Computed values

* Ru, (10-10) surface plane, t_film = 9.4 Å: PW91 calculated electronic band gap 0.0 eV; vs experiment: bulk Ru (hexagonal, P63/mmc): band gap 0 eV (a metal, no gap)
* CdMgMo2O8 (P2): LDA formation enthalpy -2.4 eV/atom
* ordered Ta0.5Nb0.5S2 (P63/mmc, No. 194): PBE+D3(BJ) mean density of states in a window of roughly ±0.4 eV centred on E_F 0.546 states/eV per atom
* GeFe2O4 (Fd-3m, No. 227): PBE formation enthalpy -1.3 eV/atom
* Na6ZnSn2 (C2/m), (010) surface, 11.0 Å film: r2SCAN (remark: doubtful: the gap is so narrow that the bands may be crossed or inverted) calculated electronic band gap 0.1 eV
* Be3CdSSe3 (R3m, No. 160), neutral vacancy on the cadmium sublattice, supercell of 32 atoms: SCAN calculated max. energy gap near E_F 2.650 eV, calculated gap between the highest occupied and lowest unoccupied levels 0.000 eV
* hcp Al (P63/mmc, No. 194), (11-20) surface plane, t_film = 8.5 Å: PBEsol (remark: doubtful) mean density of states in a window of roughly ±0.2 eV centred on E_F 0.417 states/eV per atom
* zinc blende MgO: PET-MAD-S 1.6 (machine-learned potential) highest zone-center phonon frequency of the computed cell 539.4 cm-1
* PtSn2S2Se4 (Cm, No. 8): vdW-DF-cx (remark: doubtful: it includes the strain energy of another functional's geometry) formation enthalpy -0.4 eV/atom
* barium zirconium lead oxide (Ba2ZrPbO6) (P4/mmm, No. 123): HSE06@PBE calculated electronic band gap 3.4 eV
* Bi5SbTe9 (Cm, No. 8): rVV10 mean atomic volume 36 Å^3/atom
* Al-W compound AlW2 (Fmmm, No. 69), (001) surface plane, t_film = 13.1 Å: BLYP (remark: doubtful: it includes the strain energy of another functional's geometry) surface energy γ 2.8 J m-2
* HfSSe (P-3m1, No. 164): PBE+D3(BJ) mean atomic volume 23 Å^3/atom
* CaBi2 (Cmcm): PBEsol formation enthalpy -0.6 eV/atom
* cadmium zinc sulfide (Cd2ZnS3) (P3m1, No. 156), (11-20) surface plane, t_film = 8.1 Å: PBEsol (remark: doubtful: it includes the strain energy of another functional's geometry) surface energy γ 0.4 J m-2
* Pt-In compound PtIn2, (111)-cut slab, ≈15-Å-thick layer: PBE workfunction 4.1 eV
* wurtzite AlN (P63mc), (10-10) surface, 13.5 Å film: LDA electron affinity 3.2 eV; vs experiment: AlN (wurtzite, P63mc): electron affinity 1.9 eV (298 K)
* chromium tantalum oxide (CrTaO4) (I41md, No. 109), (110) surface plane, t_film = 9.3 Å: PBE (remark: doubtful: it includes the strain energy of another functional's geometry) surface energy γ 1.1 J m-2
* baddeleyite-type TiO2 (P21/c), (001) surface, 7.5 Å film: r2SCAN electron affinity 4.7 eV; vs experiment: TiO2 (rutile, P42/mnm): electron affinity 3.9 eV (approximate)
* Pd-Ni compound PdNi (R-3m, No. 166), (11-20) surface plane, t_film = 4.0 Å: PBE mean density of states in a window of roughly ±0.2 eV centred on E_F 1.792 states/eV per atom, spin polarization near E_F -73.81 %, maximum spin magnetic moment on a single atom 0.917 μ_B
* Pb, (0001) film, about 12 Å thick, with Sn for the outermost Pb: PBE mean density of states in a window of roughly ±0.2 eV centred on E_F 0.529 states/eV per atom
* ordered AlP0.8As0.2 (Cm, No. 8), neutral vacancy on the aluminum sublattice (next to 1 As and 3 P), vs. pure elements, 30 atoms/cell: SCAN (remark: doubtful: it includes the strain energy of another functional's geometry) E_f 5.1 eV
* HfO2 (P42/nmc), (100) surface, 8.9 Å film: HSE06@PBE ionization potential (IP) 6.3 eV
* clinopyroxene MgGeO3 (C2/c), (001) surface, 5.1 Å film: HSE06@PBE calculated min. direct gap 4.545 eV; vs experiment: bulk MgGeO3 (Pbca): optical gap 5.68 eV (polycrystal, 295 K, diffuse reflectance)